Calculated properties

formula & symmetry & expt. & theory & V$_{MLIP}$ (MLIP-relaxed geometry, not DFT-relaxed) [Å³/atom] & ΔE$_f$ with both energy and relaxation from an ML potential instead of DFT [eV per atom] & energy relative to competing phases from a machine-learning potential, on a geometry optimized with the potential but not with DFT [meV/atom] \\
\hline
HfSi & Fm-3m & HfSi (Pnma): volume 16.97 Å³/atom (diffraction), formation enthalpy -142 kJ/mol (298 K) & a learned potential, on a structure that the potential relaxed and DFT didn't & 18.94 & -0.597 & 259 \\